DFT results

| compound | space group | method | spin moment of Cr [μB] | experiment |
|---|---|---|---|---|
| spinel CdCr2S4 | Fd-3m | optB88-vdW | 2.73 | ordered moment = 3 μB (normal cubic spinel, single crystal, for Cr, 2 K, SQUID magnetometry) |
| CrOCl | Pmmn | DFT-r2SCAN | 2.44 | - |
| Cr2GeC MAX phase | P63/mmc | r2SCAN0 | 2.50 | - |
| C15 ZrCr₂ | - | HSEsol | 3.29 | - |